Q: What does AM05 give for the (11-20) facet of CoRhAl intermetallic (space group #156) (film thickness 4.0 Å)?
A: The density of states within about 0.2 eV of the Fermi level is 1.210 states/eV per atom, the spin polarisation near the Fermi level is -51.35 % and the largest spin moment on one atom is 1.643 μB.

Task: estimate the PBEsol result for CSi3(11-20) (space group #156) (film thickness 10.1 Å).
Answer: density of states within about 0.2 eV of the Fermi level 0.182 states/eV per atom

Q: What does SCC-DFTB (tight binding) give for 4H-Ag(0001) (film thickness 16.9 Å)?
A: The density of states within about 0.2 eV of the Fermi level is 0.343 states/eV per atom.

Task: estimate the revPBE result for CaCo2P2 (calcium cobalt phosphide) (space group #139).
Answer: density of states within about 0.2 eV of the Fermi level 0.530 states/eV per atom, spin polarisation near the Fermi level 25.72 % and largest spin moment on one atom 0.575 μB
Measurements on CaCo2P2 (I4/mmm) find an ordered moment of 0.32 μB (collapsed tetragonal, powder, for Co, neutron diffraction).

Q: What does LDA give for a sheet of vulcanite CuTe (space group Pmmn) (1 layer)?
A: The density of states within about 0.2 eV of the Fermi level is 0.343 states/eV per atom.

Q: What does PBE+D3(BJ) give for HfZrTaSe6 (hafnium zirconium tantalum selenide) (space group #149)?
A: The density of states within about 0.2 eV of the Fermi level is 0.373 states/eV per atom.

Task: estimate the PBEsol result for the (110) surface of K (space group Im-3m) (7.5 Å film).
Answer: density of states within about 0.2 eV of the Fermi level 0.892 states/eV per atom

Q: What does r²SCAN give for Ge3C (space group P-6m2)?
A: The density of states within about 0.2 eV of the Fermi level is 0.200 states/eV per atom.

Q: What does PBE give for a (111) slab of MnNi3 intermetallic (approx. thickness 8 Å, Co instead of the outermost Ni)?
A: The density of states within about 0.2 eV of the Fermi level is 1.246 states/eV per atom, the spin polarisation near the Fermi level is -28.28 % and the largest spin moment on one atom is 3.285 μB.

Q: What does PBEsol give for the (110) surface of NbW (space group Cmme) (9.2 Å film)?
A: The density of states within about 0.2 eV of the Fermi level is 0.954 states/eV per atom.

Task: estimate the PBE result for a (11-20) slab of HgIn intermetallic (thickness: approx. 7 Å).
Answer: density of states within about 0.2 eV of the Fermi level 0.440 states/eV per atom

Q: What does r²SCAN give for the (001) facet of MnNi2Ge2 (manganese nickel germanide) (space group #63) (film thickness 9.6 Å) (remark: doubtful)?
A: The density of states within about 0.2 eV of the Fermi level is 1.282 states/eV per atom.

Task: estimate the PBEsol result for AlCInTe (space group #160).
Answer: density of states within about 0.2 eV of the Fermi level 0.269 states/eV per atom and mean Fermi velocity 7.440 10⁵ m/s

Task: estimate the r²SCAN result for a (010) film of Sn2GeSi (about 8 Å thick (on the ordered crystal's own axes)) (remark: doubtful).
Answer: density of states within about 0.2 eV of the Fermi level 0.447 states/eV per atom

Q: What does PBEsol give for the (010) facet of IrPdGe2 (iridium palladium germanide) (space group #26) (film thickness 18.6 Å)?
A: The density of states within about 0.2 eV of the Fermi level is 0.216 states/eV per atom.

Task: estimate the PBE result for L1₁-ordered CuPt(11-20) (film thickness 6.8 Å).
Answer: density of states within about 0.2 eV of the Fermi level 0.739 states/eV per atom